Simulation summary

| Formula | Space group | experimental value | Functional | V/N [Å3/atom] |
|---|---|---|---|---|
| Mg3Sb2 | C2/m | Mg3Sb2 (P-3m1): volume = 26.18 Å³/atom (diffraction) | DFT (PBEsol) | 25.8 |